## Sr$_5$Ge$_3$ (I4/mcm, #140)
DFT-r2SCAN results
volume: 32.9 Å³/atom
observed: volume = 32.61 Å³/atom (298 K, diffraction)

## InGaSeS (P-3m1)
r2SCAN+rVV10 results
volume: 25.5 Å³/atom

## La2Zn3Al6 (P-62m)
DFT-r2SCAN results
volume: 20.1 Å³/atom

## 3R-Ta$_2$CS$_2$
optB86b-vdW results
volume: 15.9 Å³/atom